First-principles data

formula & symmetry & system & lab value & theory & remark & result \\
\hline
K3SeTaTe3 & R3m & point defect Sb_Te, substitution level 1/12 & - & HSE06 & - & lattice constant a 12.62 Å; lattice constant c 7.099 Å; mean distance from the doped site to its nearest neighbour 2.696 Å; change in volume per atom 0.020 % \\
AlB2-type MnB2 & P6/mmm & Li substituting for Mn, 1 in 8 & - & r2SCAN & not the ground state & lattice constant a 2.970 Å; lattice constant c 2.980 Å; mean distance from the doped site to its 12 nearest neighbours 2.253 Å; change in volume per atom -4.312 % \\
LiP & P21/c & Te substituting for P (4-fold site), 1 in 32 & - & r2SCAN & - & lattice constant a 5.626 Å; lattice constant b 4.982 Å; lattice constant c 10.35 Å; change in volume per atom 2.217 % \\
BaCu3O4 & Cmmm & point defect Co_Cu (site 2 of 2), substitution level 1/12 & - & r2SCAN & - & lattice constant a 5.514 Å; lattice constant b 11.00 Å; lattice constant c 3.947 Å; mean distance from the doped site to its 4 nearest neighbours 1.911 Å; change in volume per atom 0.116 % \\
AuCu4Zn4 & I4/mmm & - & - & r2SCAN & - & lattice constant a 7.949 Å; lattice constant c 3.738 Å; density 10.02 g/cm³; mean distance to the nearest neighbour 2.555 Å; mean distance from Zn to its 12 nearest neighbours 2.659 Å \\
V2Cl3Br3 & P-62m & - & - & r2SCAN+D3(BJ) & - & lattice constant a 6.300 Å; lattice constant c 5.992 Å \\
Ba3Sn2O7 & I4/mmm & Bi substituting for Sn, 1 in 4 & - & r2SCAN & - & lattice constant a 4.208 Å; lattice constant c 21.73 Å; mean distance from the doped site to its 6 nearest neighbours 2.180 Å; change in volume per atom 3.727 % \\
BaCaAg2Zn2 & C2/m & Sr substituting for Ca, 1 in 4 & - & r2SCAN & - & lattice constant a 8.051 Å; lattice constant b 4.630 Å; lattice constant c 8.393 Å; mean distance from the doped site to its 12 nearest neighbours 3.249 Å; change in volume per atom 2.686 % \\
Al3Au2Hf2IrZr & Amm2 & point defect Ti_Zr, substitution level 1/4 & - & r2SCAN & - & lattice constant a 4.104 Å; lattice constant b 11.62 Å; lattice constant c 6.695 Å; mean distance from the doped site to its 11 nearest neighbours 2.982 Å; change in volume per atom -0.759 % \\
WCoNi2 & I4/mmm & - & - & PBEsol & - & lattice constant a 3.499 Å; lattice constant c 7.446 Å; density 13.12 g/cm³; mean distance to the nearest neighbour 2.474 Å; shortest distance between two atoms 2.474 Å \\
Ag2Al7Y3 & R-3m & point defect Zr_Y (20-fold site), doped with 16.7% zirconium & - & r2SCAN & - & lattice constant a 5.516 Å; lattice constant c 26.03 Å; mean distance from the doped site to its 20 nearest neighbours 3.406 Å; change in volume per atom -1.522 % \\
zinc-blende MgSe & F-43m & Cr substituting for Mg, 6.25% Cr & - & r2SCAN & - & lattice constant a 5.942 Å; mean distance from the doped site to its 4 nearest neighbours 2.546 Å; change in volume per atom -0.245 % \\
Ir3Ni4 & I4/mmm & Pt substituting for Ir (next to 8 Ir and 4 Ni), 1 in 15 & - & r2SCAN & - & lattice constant a 2.674 Å; lattice constant c 23.85 Å; mean distance from the doped site to its 12 nearest neighbours 2.664 Å; change in volume per atom 0.199 % \\
Co2Ge2Y & Cmme & point defect Zn_Co (5-fold site), substitution level 1/12 & - & r2SCAN & - & lattice constant a 5.676 Å; lattice constant b 5.678 Å; lattice constant c 9.715 Å; mean distance from the doped site to its 5 nearest neighbours 2.501 Å; change in volume per atom 1.279 % \\
gamma-N4Si3 & - & point defect Pt_Si (6-fold site), doped with 4.17% platinum & - & HSE06 & - & lattice constant a 7.751 Å; mean distance from the doped site to its 6 nearest neighbours 2.008 Å; change in volume per atom 1.549 % \\
Cl2H4MnO2 & C2/m & point defect Se_Cl, substitution level 1/8 & - & r2SCAN & not the ground state & lattice constant a 7.365 Å; lattice constant b 8.684 Å; lattice constant c 3.676 Å; mean distance from the doped site to its 2 nearest neighbours 2.244 Å; change in volume per atom 0.008 % \\
wolframite-type MgO4W & - & - & a = 4.689, b = 5.675, c = 4.928 Å (wolframite, powder x-ray diffraction, on the paper's own axes) & PBEsol & - & lattice constant a 4.692 Å; lattice constant b 5.683 Å; lattice constant c 4.921 Å \\
I5InPb2 & Fmmm & point defect Tl_In, substitution level 1/4 & - & HSE06 & - & lattice constant a 12.69 Å; lattice constant b 12.70 Å; lattice constant c 15.55 Å; mean distance from the doped site to its 10 nearest neighbours 3.832 Å; change in volume per atom 0.353 % \\
ordered Zr0.5Ti0.5AsTe & Imm2 & - & - & PBEsol & - & lattice constant a 3.602 Å; lattice constant b 5.301 Å; lattice constant c 13.11 Å; density 7.220 g/cm³; mean distance to the nearest neighbour 2.728 Å; shortest distance between two atoms 2.587 Å \\
Cu2CdSnSTe3 & Cm & As substituting for Te (site 2 of 2), 1 in 12 & - & r2SCAN & - & lattice constant a 8.519 Å; lattice constant b 8.580 Å; lattice constant c 7.308 Å; mean distance from the doped site to its 4 nearest neighbours 2.478 Å; change in volume per atom -1.531 % \\
Mn2W & P63/mmc & point defect Mo_Mn (site 1 of 2), substitution level 1/24 & - & r2SCAN & - & lattice constant a 4.704 Å; lattice constant c 7.707 Å; mean distance from the doped site to its 6 nearest neighbours 2.454 Å; change in volume per atom 1.449 % \\
Ca3N & P63/mcm & - & - & r2SCAN & - & lattice constant a 6.582 Å; lattice constant c 6.275 Å \\
O6SbScZn2 & R3 & point defect Bi_Sb, substitution level 1/4 & - & r2SCAN & - & lattice constant a 5.252 Å; lattice constant c 14.11 Å; mean distance from the doped site to its 6 nearest neighbours 2.092 Å; change in volume per atom 1.308 % \\
B23CMg12 & R32 & dopants far apart & - & r2SCAN & - & lattice constant a 10.58 Å; lattice constant c 21.05 Å; shortest distance between the two C atoms 3.472 Å \\
Hf6N7Ti & R-3 & - & - & r2SCAN & - & lattice constant a 8.404 Å; lattice constant c 7.790 Å \\
InPtSr & Pnma & - & - & r2SCAN & - & lattice constant a 7.598 Å; lattice constant b 4.575 Å; lattice constant c 8.488 Å; density 8.950 g/cm³; mean distance to the nearest neighbour 2.944 Å; shortest distance between two atoms 2.834 Å \\
Fe2K6O5 & Cm & point defect S_O (site 2 of 3), substitution level 1/10 & - & HSE06 & - & lattice constant a 6.941 Å; lattice constant b 11.80 Å; lattice constant c 6.827 Å; mean distance from the doped site to its nearest neighbour 2.266 Å; change in volume per atom 5.925 % \\
AuInTe3Zr & - & slab model of the (010) surface, ~8 Å thick, indexed on the ordered crystal's axes & - & PBEsol & - & lattice constant a 3.993 Å; lattice constant b 10.65 Å; mean distance to the nearest neighbour 2.844 Å; height between the outermost atoms 6.519 Å \\
As2Co2O7 & P1 & - & - & PBEsol & not the ground state & lattice constant a 4.833 Å; lattice constant b 5.287 Å; lattice constant c 5.302 Å \\
zinc-blende BP & F-43m & Cu substituting for B, 12.5% Cu & - & r2SCAN & - & lattice constant a 4.614 Å; mean distance from the doped site to its 4 nearest neighbours 2.120 Å; change in volume per atom 5.520 % \\
Co2La3Sn7 & P2/m & - & - & PBEsol & - & lattice constant a 4.575 Å; lattice constant b 4.564 Å; lattice constant c 13.88 Å \\
AlNbO6Sr2 & Fm-3m & - & a = 7.779 Å (295 K, X-ray powder diffraction) & PBEsol & - & lattice constant a 7.765 Å \\